Benchmark for La3WO6Cl3 (P63/m)

Band gap: calculated: hybrid DFT (HSE06) 4.56 eV; DFT (r2SCAN) 3.60 eV; DD-r²SCANH with spin-orbit coupling 5.36 eV; r²SCAN+rVV10 3.58 eV | experiment: 3.84 eV (optical gap, powder, diffuse reflectance)
Highest zone-center phonon (calculated without LO-TO splitting): calculated: DFT (r2SCAN) 776 cm⁻¹ | experiment: 777 cm⁻¹ (Raman)
Volume: calculated: DFT (r2SCAN) 16.19 Å³/atom; r²SCAN+rVV10 15.96 Å³/atom | experiment: 15.98 Å³/atom (293 K, diffraction); 16.01 Å³/atom (295 K, diffraction)